Simulation summary

At the DFT (PBEsol) level, Al2 Bi1 La1 O6 (P42/mcm, #132) (+0.5% axial strain in the [100] direction) shows a volume per atom of 10.8 Å³/atom.

According to DFT (r2SCAN), HgS (P63mc) has a volume per atom of 26.2 Å³/atom. Experimentally, HgS (F-43m) has a volume of 25.05 Å³/atom (diffraction).

At the DFT (PBEsol) level, Br2 N1 Sb1 Zn4 (I-4m2, #119) shows a volume per atom of 19.1 Å³/atom.

At the rev-vdW-DF2 level, Ge1 Sc4 Te7 (P-3m1, #164) shows a volume per atom of 29.2 Å³/atom.

At the DFT (r2SCAN) level, Br6 Cs2 Hg1 P1 (P4/mmm, #123) shows a volume per atom of 33.4 Å³/atom.

According to GFN1-xTB (tight binding), Ge5 Sn1 (C2/m, #12) (+1% isotropic strain within the (001) plane) has a volume per atom of 25.7 Å³/atom.

According to PET-OMat-S (machine-learned potential), Fe2Co3Ag3 (P4mm) has a volume per atom of 13.9 Å³/atom.

At the rigid-ion Morse (force field) level, O6 Sn1 Sr2 Ti1 (I4/m, #87) (remark: doubtful) shows a volume per atom of 12.7 Å³/atom.

At the GFN1-xTB (tight binding) level, InGa3N4 (Pm) shows a volume per atom of 13.9 Å³/atom.

At the DFT (PBEsol) level, Ge1 Ni2 Pt2 Si3 (Pm, #6) (-2% axial strain in the [100] direction) shows a volume per atom of 13.5 Å³/atom.

According to PET-OMat-S (machine-learned potential), Ge3 Ir1 La1 (I4mm, #107) has a volume per atom of 20.4 Å³/atom.

According to DFT (PBE), Si5C4Ge (R3m) has a volume per atom of 12.2 Å³/atom.